crystal & space group & system & lab value & theory & remark & result \\
\hline
Pd$_8$InSn$_2$ & Immm & (001) face, 18.2 Å thick layer & - & r²SCAN+D3(BJ)-ATM & - & surface energy per unit area 1.63 J/m^2 \\
Sr$_3$PtIn$_3$Sn$_2$ & P$\bar{6}$2m & - & - & r²SCAN-L & - & average volume per atom 28.1 A^3/atom \\
ordered In$_{0.5}$Ga$_{0.5}$P$_{0.25}$Sb$_{0.75}$ & P3m1 & - & - & PET-OMat-S (machine-learned potential) & - & G$_{VRH}$ 23.30 GPa; E$_{VRH}$ 59.27 GPa; c$_{11}$ 74.55 GPa; c$_{12}$ 31.16 GPa; c$_{13}$ 20.94 GPa; c$_{33}$ 95.10 GPa \\
ScMnFe$_2$C & P4/mmm & Si$_{C}$, 1 in every 8 substituted & - & PBEsol & doubtful: the differences between the cells may be largely numerical noise or rounding & total spin magnetic moment of the cell 0.007 μB \\
Nb2VC2 & C2/m & (001) surface, 22.1 Å film & - & PET-MAD-S 1.6 (machine-learned potential) & - & surface energy per unit area 2.76 J/m^2 \\
La$_3$Rh$_9$B$_2$Ge & P$\bar{3}$m1 & C$_{B}$, 25% C doping & - & r²SCAN & - & DOS within ~0.4 eV of E$_F$ 0.502 states/eV per atom \\
SnPbSeTe & I$\bar{4}$m2 & - & - & r²SCAN & doubtful: the cell and its end members may not have kept one structure & mixing energy relative to Pb$_2$SeTe and Sn$_2$SeTe in the I41/amd structure 6.628 meV per atom \\
ordered Co$_2$VSi$_{0.5}$Ge$_{1.5}$ & Amm2 & - & - & PBEsol & doubtful & average volume per atom 13.0 A^3/atom \\
MnAl (manganese aluminum) & Pm$\bar{3}$m & Pt$_{Mn}$, 6.25% Pt doping & - & r²SCAN & - & DOS within ~0.4 eV of E$_F$ 0.500 states/eV per atom; spin polarization near the Fermi level -37.56 %; total spin magnetic moment of the cell 48.82 μB; highest spin magnetic moment among all atomic sites 3.450 μB \\
LaPdBi$_2$ & C2/m & neutral v$_{Pd}$, supercell of 32 atoms & - & WC & - & DOS within ~0.4 eV of E$_F$ 0.562 states/eV per atom \\
monoclinic indium germanate & - & - & band gap 4.43 eV & evGW0@PBEsol & - & theoretical largest E$_g$ near the Fermi energy 4.084 eV; theoretical E$_{gap}$ (HOMO-LUMO) 4.084 eV \\
YAlSn$_2$ & P4/mmm & - & - & r²SCAN & - & DOS within ~0.4 eV of E$_F$ 0.433 states/eV per atom \\
ordered BaPt$_2$As$_{0.25}$P$_{0.75}$ & C222 & - & - & PET-MAD-S 1.6 (machine-learned potential) & - & G$_{VRH}$ 26.18 GPa; E$_{VRH}$ 71.48 GPa; frequency of the highest optical mode at Γ in the computed cell 510.5 cm⁻¹; mixing energy relative to BaPt$_2$P and BaPt$_2$As in the I41/amd structure -1.616 meV per atom; ν$_{VRH}$ 0.365; polycrystalline longitudinal sound velocity 3.734 km s⁻¹ \\
Mg2NiAg & Fm-3m & neutral Mg vacancy, 32-atom cell, from the pure elements & - & MS-PBEl & - & energy of formation 2.16 eV \\
LiTiFePt & F-43m & (110) surface, 8.3 Å film & - & LDA & - & total magnetic moment per atom 0.29 μB/atom \\
perovskite calcium iridate & - & - & CaIrO3 (Cmcm): volume 11.34 Å³/atom (diffraction) & SevenNet-l3i5 (machine-learned potential) & - & average volume per atom 11.8 A^3/atom \\